- cubic cesium lead chloride (CsPbCl$_3$) (#221), constrained to the CsPbBr$_3$ lattice: r²SCAN mean electron mass 0.34 electron masses
- triclinic GaYI$_2$Cl$_2$ (#2), +2% isotropic strain within the (001) plane: HSE06 (remark: doubtful) mean electron mass 1.28 electron masses
- tetragonal Y$_2$S$_2$Te (#139): PBEsol mean electron mass 0.23 electron masses
- tetragonal rubidium magnesium antimonide (RbMg$_4$Sb$_3$) (#123): LDA mean electron mass 0.31 electron masses
- monoclinic potassium gold cadmium telluride (KAuCdTe$_2$) (#13): r²SCAN mean electron mass 0.42 electron masses
- monoclinic Al$_2$SeSCl$_2$ (#6), uniaxial [010] strain of +2.4%, laterally clamped: LDA mean electron mass 0.37 electron masses
- tetragonal In$_2$BAl$_2$N$_5$ (#119): r²SCAN mean electron mass 0.22 electron masses
- monoclinic C$_6$H$_{16}$I$_2$N$_2$Pd (#15), at 1 gigapascals: r2SCAN+rVV10 mean electron mass 1.06 electron masses
- Ba2LuInAu2Te6 (C2/m): HISS+SOC mean electron mass 0.24 electron masses
- triclinic C$_3$H$_6$N$_8$ (#2), +2% isotropic strain within the (001) plane: r2SCAN+D3(BJ) (remark: doubtful) mean electron mass 4.54 electron masses
- monoclinic CH$_3$Br (#14): HSE06+D3(BJ) mean electron mass 1.31 electron masses
- rhombohedral indium aluminum phosphide (InAl$_6$P$_7$) (#160), uniaxially strained by +2% along [11-20]: TASK mean electron mass 0.35 electron masses
- C18H8B2N4O4 (P-1), at 3 GPa: optB86b-vdW (remark: doubtful) mean electron mass 2.11 electron masses
- rhombohedral KCN (#160), at 20 gigapascals: BLYP mean electron mass 0.68 electron masses
- orthorhombic tin oxide (SnO) (#31), -1.5% isotropic strain within the (100) plane: rev-vdW-DF2 mean electron mass 0.32 electron masses
- rhombohedral In$_2$MgSiO$_6$ (#148), constrained to the MgY$_2$SiO$_6$ lattice: r²SCAN mean electron mass 0.31 electron masses
- orthorhombic TaGa$_2$SbO$_8$ (#65): r²SCAN mean electron mass 0.62 electron masses
- orthorhombic Ge$_2$SnS$_3$ (#59): LAK mean electron mass 0.35 electron masses
- monoclinic scandium tantalum oxide (ScTaO$_4$) (#4), sheared by +1.5% between the [100] and [010] axes: rev-vdW-DF2 (remark: doubtful: the cell may not be fully relaxed) mean electron mass 2.05 electron masses
- CsRb2Ag3As2 (R-3m), -4.5% biaxial strain in the (0001) plane: r²SCAN mean electron mass 0.25 electron masses
- cubic Ag$_3$SO$_4$F (#215), -1.2% isotropic strain within the (001) plane: LDA mean electron mass 0.40 electron masses
- monoclinic C$_7$H$_{10}$O$_5$ (#4), at 6 gigapascals: HSE06+D3(BJ) mean electron mass 3.75 electron masses
- triclinic C$_{20}$H$_8$I$_2$Mn$_2$O$_8$S$_2$ (#2): r²SCAN mean electron mass 2.74 electron masses
- trigonal Mo$_2$WSe$_4$Te$_2$ (#156): SOGGA (remark: doubtful) mean electron mass 0.67 electron masses
- hexagonal BN, uniaxially strained by -1.2% along [1-100]: LDA mean electron mass 0.50 electron masses
- monoclinic lead hafnium zirconium sulfide (Pb$_4$HfZr$_3$S$_{12}$) (#6): r²SCAN mean electron mass 0.86 electron masses
- La2O3 (Pnma): PBEsol mean electron mass 0.79 electron masses
- MgCd3S2Se2 (R3m): PBEsol mean electron mass 0.11 electron masses
- rhombohedral indium gallium zinc oxide (InGaZnO$_4$) (#160), -1.5% isotropic strain within the (11-20) plane: PBEsol mean electron mass 0.19 electron masses [experimental value: unstrained InGaZnO4 (R-3m): electron mass 0.2 m_e (Seebeck coefficient against carrier density)]
- triclinic C$_{10}$H$_{12}$N$_2$O$_8$S$_2$ (#2), +1% isotropic strain within the (001) plane: rVV10 (remark: doubtful) mean electron mass 6.11 electron masses
- rhombohedral Ga$_4$HgAs$_4$S (#160), -2.4% isotropic strain within the (10-10) plane: r²SCAN mean electron mass 0.06 electron masses
- trigonal magnesium tantalum oxide (Mg$_4$Ta$_2$O$_9$) (#147): PBEsol mean electron mass 2.24 electron masses